Simulation summary

Experiment gives Fe3Pt (Pm-3m) an ordered moment of 2.7 μB (for Fe). L12 Fe3Pt (space group Pm-3m) was studied in DFT (LDA), where its density of states within about 0.4 eV of the Fermi level equals 1.473 states/eV per atom, its spin polarisation near the Fermi level equals -8.75 % and its largest spin moment on one atom equals 2.412 μB.